Cu3 I3 Pt1 Te2 (space group P-3m1)
functional: HSE06
computed least direct gap: 0.76 eV

Ba3 Pb4 Se2 Te5 (space group R-3m)
functional: r2SCAN+rVV10
net moment: 0.0 μB/atom

Br1 Cd1 S2 Sb1 (space group C2/m)
functional: r2SCAN+rVV10
energy of formation: -0.7 eV/atom

calcite-type aluminum orthoborate
functional: r²SCAN
energy of formation: -3.0 eV/atom

Cd1 Li2 S4 Sn1 (space group Pmn21)
functional: HSE06
computed band gap: 3.1 eV
experiment: band gap = 3.26 eV (orthorhombic)

NiAs-type magnesium polonide
functional: HSEsol
energy of formation: -0.8 eV/atom

B28 O29 S14 Si4 (space group P3)
functional: r2SCAN+rVV10
net moment: 0.0 μB/atom

Ba1 Co4 S4 (space group Cmmm)
functional: r²SCAN
energy of formation: -0.8 eV/atom

Cl6 Cu1 Zr1 (space group C2)
functional: r2SCAN+rVV10
volume: 25 Å³/atom

VMnCoB2 (space group Imm2)
functional: r²SCAN
shear modulus: 164 GPa
Young's modulus: 402 GPa

As2 Ba1 Cd2 (space group I4/mmm)
functional: HSE06
computed band gap: 0.4 eV
experiment: As2 Ba1 Cd2 (CaAl2Si2-type trigonal, P-3m1): band gap = 0.4 eV (ceramic, four-probe electrical resistivity versus temperature)

Co2 F6 Rb1 (space group P42/mmc)
functional: r2SCAN+U
density: 4.15 g/cm³

NbSeS (space group P63mc)
functional: r2SCAN+rVV10
remark: the magnetic order is undecided
largest atomic moment: 0.46 μB
magnetisation: 0.16 T
size of the spin polarisation at Fermi level: 69 %
lead of parallel spins over the best other order: 2 meV per magnetic atom

As2 Au3 Na1 Tl2 (space group R3m), nonmagnetic calculation
functional: r2SCAN+rVV10
volume: 24 Å³/atom

F6 Li1 Sc1 Sr1 (space group P-31c)
functional: evGW0 from r2SCAN
least direct gap by evGW0: 12.66 eV

B1 Cu1 S2 (space group P21/c)
functional: r²SCAN
energy of formation: -0.3 eV/atom

Hf5 Mg2 Rh6 W5 (space group P-3m1)
functional: PBE
density: 13.67 g/cm³
energy above competing phases: 78 meV/atom
cohesive energy: 6.71 eV/atom
states at Fermi level: 0.56 per eV per atom

In1 Ni1 O6 Sr3 (space group R-3c)
functional: r²SCAN
remark: the magnetic order is undecided
largest atomic moment: 0.95 μB
magnetisation: 0.08 T
size of the spin polarisation at Fermi level: 100 %

calcium titanate (space group P4mm)
functional: r²SCAN
volume: 12 Å³/atom
experiment: CaTiO3 (Pnma): volume = 11.17 Å³/atom (diffraction)

cobalt oxyfluoride (space group P3m1)
functional: r2SCAN+rVV10
density: 5.24 g/cm³
energy above competing phases: 152 meV/atom
cohesive energy: 4.50 eV/atom

As2 Co1 O6 Ti1 (space group I-42d)
functional: r2SCAN+U
largest atomic moment: 2.56 μB
magnetisation: 0.00 T
lead of parallel spins over the best other order: -7.1 meV per magnetic atom

F6 Mn2 V1 (space group P42/mnm)
functional: r²SCAN
computed least direct gap: 1.52 eV

MgFe3O5 (space group Cmcm)
functional: r2SCAN+U
energy of formation: -1.9 eV/atom

KIrF5 (space group C2/c)
functional: r²SCAN
volume: 15 Å³/atom

Pd2SeS3 (space group Cc)
functional: r2SCAN+rVV10
volume: 20 Å³/atom

Al1 F6 Li1 Rb2 (space group P-3m1)
functional: r2SCAN0
energy of formation: -3.5 eV/atom

F6 Hg1 Mg1 Rb2 (space group P4/mmm)
functional: HSE06
computed band gap: 4.1 eV

Cs2KP (space group F-43m)
functional: r²SCAN
energy of formation: -0.3 eV/atom

Mg10 O10 S1 (space group P2)
functional: r2SCAN+rVV10
density: 3.42 g/cm³
energy above competing phases: 37 meV/atom
cohesive energy: 5.21 eV/atom

Cl3 Li1 Zn1 (space group Cmc21)
functional: r2SCAN+rVV10
computed least direct gap: 4.94 eV

Ag1 O8 P2 Zn2 (space group Pmna)
functional: r²SCAN
volume: 13 Å³/atom

Cl5 Mn1 Ti1 (space group P2/c)
functional: r2SCAN+U
computed band gap: 1.6 eV